## Ru4NiPt3P4 in P-43m
r2SCAN+rVV10 results
volume: 14 Å³ per atom

## TaNb5 in Cmmm
DFT (r2SCAN) results
density: 9.910 g/cm³
mean distance to the nearest neighbour: 2.851 Å
lattice constant a: 4.677 Å
lattice constant b: 9.919 Å
lattice constant c: 4.664 Å
mean distance from the Nb site to its 8 nearest neighbours: 2.860 Å

## zircon-type YVO4, at 1.5 gigapascals
DFT (r2SCAN) results
remark: without LO-TO splitting
highest zone-center phonon frequency: 923 cm⁻¹
experiment: YVO4 (I41/amd) at ambient pressure: highest zone-centre phonon = 892 cm⁻¹ (Raman scattering)

## SrAg2Sn3 in P6/mmm
BLYP results
density of states within about 0.2 eV of the Fermi level: 0.442 states/eV per atom

## Sc3GaAl2N6 in P-3m1
WC results
calculated band gap: 0.9 eV

## CaLaPdCu in Amm2
TPSS results
remark: doubtful: it includes the strain energy of another functional's geometry
formation energy: -0.4 eV per atom

## InGa2Sb3 in Imm2
PET-OMat-S (machine-learned potential) results
formation energy: -0.1 eV per atom

## BaCaZn2Ge2 in Imm2
r2SCAN+rVV10 results
formation energy: -0.6 eV per atom

## L10 FePt in P4/mmm
DFT-PBEsol results
net magnetic moment: 1.6 μB per atom
experiment: net moment = 1.7 μB/atom

## BaTlS6I in P-6m2
hybrid DFT (HSE06) results
remark: doubtful
density of states within about 0.2 eV of the Fermi level: 0.264 states/eV per atom

## Ni3V2O8 in Cmce
r2SCAN+rVV10 results
volume: 10 Å³ per atom
experiment: volume = 10.74 Å³/atom (diffraction)

## cubic Laves phase ZrCr2
DFT (r2SCAN) results
volume: 15 Å³ per atom
experiment: volume = 15.65 Å³/atom (diffraction)